Computed values

cubic GeTe (Fm-3m), at 2 GPa | r²SCAN+rVV10 | mean atomic volume: 25 Å^3/atom [experiment: GeTe (Fm-3m) at ambient pressure: volume 26.81 Å³/atom (diffraction)]
wolframite-type NiMoO<sub>4</sub>, -1% biaxial strain in the (001) plane | PBEsol | mean atomic volume: 10 Å^3/atom
orthorhombic Hf<sub>3</sub>Sn (#63) | PBEsol | mean atomic volume: 21 Å^3/atom
Mg2Ir3Ga (R-3m) | PBEsol | mean atomic volume: 16 Å^3/atom
monoclinic Mg<sub>2</sub>Mn<sub>2</sub>S<sub>3</sub>Se (#8), +2% uniaxial strain along [001] | r²SCAN | mean atomic volume: 23 Å^3/atom
PtPd2NiGe4 (Pm), +1.5% uniaxial strain along [001] | SOGGA | mean atomic volume: 15 Å^3/atom
tetragonal Ag<sub>5</sub>Ga<sub>4</sub> (#139) | PET-OMAD-S (machine-learned potential) | mean atomic volume: 17 Å^3/atom
RuNi5Cu2 (P-6m2), at 2.5 GPa | r²SCAN | mean atomic volume: 11 Å^3/atom
hexagonal FePdS<sub>2</sub> (#187) | BEEF-vdW (remark: doubtful) | mean atomic volume: 16 Å^3/atom
cubic Ge (#229) | LDA | mean atomic volume: 18 Å^3/atom [experiment: Ge (Fd-3m): volume 22.64 Å³/atom (298 K, diffraction)]
tetragonal Sc<sub>4</sub>ZrFe<sub>5</sub> (#123) | LDA | mean atomic volume: 14 Å^3/atom
V3Ag (Pm-3m) | AM05 | mean atomic volume: 14 Å^3/atom
Hf2W7 (P-3m1), -3% biaxial strain in the (0001) plane | PBEsol | mean atomic volume: 16 Å^3/atom
tetragonal RuAl<sub>2</sub> (#139), +0.5% uniaxial strain along [001] | HSE06 | mean atomic volume: 14 Å^3/atom
monoclinic Co<sub>6</sub>Cu (#12) | EAM (force field) | mean atomic volume: 11 Å^3/atom
triclinic C<sub>11</sub>H<sub>20</sub>N<sub>2</sub>O<sub>3</sub> (#1), at 2 GPa | r²SCAN+D3(BJ) | mean atomic volume: 7 Å^3/atom [experiment: C11H20N2O3 (P1) at ambient pressure: volume 8.64 Å³/atom (298 K, diffraction)]
tetragonal Pt<sub>4</sub>Cu<sub>3</sub>Al (#139), -2% biaxial strain in the (001) plane | MACE-MPA-0 (machine-learned potential) | mean atomic volume: 14 Å^3/atom
tetragonal CsHI<sub>2</sub> (#140), -0.5% uniaxial strain along [100] | r²SCAN | mean atomic volume: 43 Å^3/atom
Sc4NiPd2Zn (R-3m) | r²SCAN+rVV10 | mean atomic volume: 17 Å^3/atom
CdFe3N4 (Pc) | r²SCAN | mean atomic volume: 11 Å^3/atom
monoclinic Mg<sub>2</sub>N<sub>2</sub>S (#12) | r²SCAN | mean atomic volume: 13 Å^3/atom
UFe3B2 (P6/mmm, #191), +3% biaxial strain in the (0001) plane | r²SCAN | mean atomic volume: 11 Å^3/atom [experiment: unstrained UFe3B2 (P6/mmm): volume 11.04 Å³/atom (diffraction)]
orthorhombic Mg<sub>2</sub>Zn<sub>5</sub>O<sub>7</sub> (#44), Imm2 order with 29% unlike pairs | vdW-DF | mean atomic volume: 13 Å^3/atom
Ag2SnS2Te (Cmc21), +1.5% uniaxial strain along [100] | r²SCAN | mean atomic volume: 27 Å^3/atom
InS (Pm-3m) | r²SCAN | mean atomic volume: 21 Å^3/atom [experiment: InS (Pnnm): volume 23.29 Å³/atom (diffraction)]
monoclinic C<sub>7</sub>H<sub>8</sub>Se (#4) | rVV10 | mean atomic volume: 10 Å^3/atom
monoclinic Cr<sub>2</sub>Mn (#12), +1.5% biaxial strain in the (010) plane | PBEsol | mean atomic volume: 11 Å^3/atom
trigonal Ca<sub>2</sub>Hg<sub>6</sub>S<sub>5</sub>Se<sub>3</sub> (#156) | vdW-DF2 | mean atomic volume: 32 Å^3/atom
orthorhombic SrCd<sub>6</sub>ZnAg<sub>3</sub> (#38), at 6 GPa | r²SCAN | mean atomic volume: 20 Å^3/atom
triclinic C<sub>8</sub>H<sub>6</sub>N<sub>2</sub>O<sub>2</sub>Te<sub>4</sub> (#2), at 4 GPa | HSE06+D3(BJ) (remark: doubtful: the cell isn't fully relaxed) | mean atomic volume: 12 Å^3/atom
rhombohedral Pb<sub>3</sub>Cd<sub>2</sub>S<sub>5</sub> (#166) | PBEsol | mean atomic volume: 23 Å^3/atom
CsNaBi2Ti4O12 (Amm2) | r²SCAN | mean atomic volume: 14 Å^3/atom